First-principles data

| compound | symmetry | case | method | calculated largest energy gap near the Fermi level [eV] | calculated energy gap between occupied and unoccupied states [eV] | experimental value |
|---|---|---|---|---|---|---|
| Cd3Hg2Te5 | R3m | - | DFT-r2SCAN | 0.238 | 0.238 | - |
| 2H-MoSSe | - | Va_{Se}^0 center, 24-atom cell | DFT-HSE06 | 0.715 | 0.715 | MoSSe (P3m1): optical gap 1.78 eV (film, 1 layer, 0 K, photoluminescence of the neutral exciton) |